DFT results

r²SCAN run on rhombohedral YOF in R-3m finished: volume = 13.1 Å³ per atom [experiment: volume 13.10 Å³/atom (diffraction)]
r²SCAN run on Hf18C12Te5 in P-62m finished: volume = 16.0 Å³ per atom
r²SCAN run on Tb6N5 in R-3m, spin-unpolarized finished: calculated density = 9.27 g cm⁻³, Fermi-level density of states = 0.396 per eV per atom
r²SCAN run on Co2Zn2N in P4/mmm finished: site magnetic moment (max.) = 0.97 μ_B, saturation magnetic polarisation J_s = 0.00 T, abs((N_↑ − N_↓)/(N_↑ + N_↓)) at E_F = 0.00 %, energetic preference for ferromagnetism over the lowest-lying alternative ordering = -25 meV per magnetic atom
DD-r2SCANH run on 2H-SiC finished: bandgap difference (lowest direct − fundamental, DD-r2SCANH) = 1.92 eV
r2SCAN+U run on Li2MnSnO4 in P4122 finished: calculated minimum direct band gap = 2.14 eV
r²SCAN run on Al5Re3Sm4 in P21/m, spin-unpolarized finished: calculated density = 8.96 g cm⁻³, Fermi-level density of states = 0.66 per eV per atom
the study of adsorption in HSE06+D4 (starting from r2SCAN+rVV10's structures) run on AuBiS2 in P3121, (0001) surface plane finished: energy change on oxygen adsorption using the HSE06 hybrid functional with Grimme's D4 dispersion = 1.70 eV, energy change on sulfur adsorption using the HSE06 hybrid functional with Grimme's D4 dispersion = 0.37 eV, HSE06-D4 adsorption energy of O relative to that of S = 1.33 eV
r2SCAN+rVV10 run on AlSi3PSe6 in R3m finished: volume = 26.1 Å³ per atom
r²SCAN run on BeSnF6 in R-3 finished: electronic part of the relative permittivity at the r²SCAN level = 2.26
r²SCAN run on Sb4Si3O12 in I-43d finished: calculated density = 4.61 g cm⁻³, energy relative to competing phases = 7 meV/atom, cohesive energy of the solid = 5.20 eV atom⁻¹
learned potential, on a structure that it relaxed and DFT didn't run on PdNi6Si in P4/mmm, (112) surface plane, slab: large finished: H2O adsorption energy E_ads by machine-learned force field (MLFF-optimised geometry, not re-optimised with DFT) = -0.46 eV, NH3 adsorption energy E_ads by machine-learned force field (MLFF-optimised geometry, not re-optimised with DFT) = -0.99 eV, ΔE_ads(H2O) − ΔE_ads(NH3) predicted by a machine-learning force field (MLFF) on a structure relaxed by the MLFF rather than DFT = 0.53 eV
r²SCAN run on AgPt7Y6 in R-3, (14-50) surface plane finished: γ_surf = 1.16 J m-2
r²SCAN run on Pa2PbO6 in Immm, (010) surface plane finished: γ_surf = 0.60 J m-2
r²SCAN run on HgAgYCaO4 in P2/m finished: calculated band gap E_g = 2.50 eV
HSE06 run on Li3GeS in R-3m finished: calculated minimum direct band gap = 1.50 eV, calculated band-gap energy (incl. SOC) = 1.22 eV
r²SCAN run on Mg7PbCaSi7F48 in R3 finished: heat of formation = -3.51 eV atom⁻¹
r²SCAN run on SnGeF6 in R-3, spin-unpolarized finished: calculated density = 4.11 g cm⁻³, cohesive energy of the solid = 4.00 eV atom⁻¹
r²SCAN run on Nb11Ga2O18 in P-1 finished: modulus of rigidity = 73 GPa, tensile modulus = 187 GPa
HSE06 run on CeLi2Cl6 in P42/mnm finished: calculated minimum direct band gap = 2.72 eV, calculated band-gap energy (incl. SOC) = 2.59 eV
r²SCAN run on LiVO4H2 in P21 finished: calculated density = 1.93 g cm⁻³, energy relative to competing phases = 52 meV/atom, cohesive energy of the solid = 4.71 eV atom⁻¹
r²SCAN run on Zn7Pd7Ni2Sc2 in Cmmm finished: bulk modulus B_0 = 150 GPa
r2SCAN+rVV10 run on LuGdRbCsO4 in P2/m, (001) surface plane finished: ionization potential = 1.60 eV
r²SCAN run on InPtCaLi in F-43m finished: net magnetization = 0.00 μ_B/atom
HSE06+D3 run on SnCl2 in P-3m1 finished: heat of formation = -1.06 eV atom⁻¹ [experiment: SnCl2 (Pnma): formation enthalpy -325.1 kJ/mol (298 K, tabulated standard enthalpy of formation)]
r²SCAN run on TiMgGe3O9 in P-1 finished: volume = 9.8 Å³ per atom
HSE06 run on Cs2Cu2ThS4 in Pnnm finished: calculated band gap E_g = 2.76 eV
r2SCAN+rVV10 run on N4H15CuAl4F16 in P1 finished: calculated density = 2.72 g cm⁻³, energy relative to competing phases = 38 meV/atom, cohesive energy of the solid = 4.31 eV atom⁻¹
r²SCAN run on Sn4NiFe4 in C2/m finished: net magnetization = 1.23 μ_B/atom
r2SCAN+rVV10 run on In2MgLi4SiTe4Se4 in P-42m finished: calculated density = 4.28 g cm⁻³, energy relative to competing phases = 47 meV/atom, cohesive energy of the solid = 3.34 eV atom⁻¹
r²SCAN run on V5S6 in P-31c finished: bulk modulus B_0 = 91 GPa
r²SCAN run on MgCa6O7 in R-3 finished: bulk modulus B_0 = 121 GPa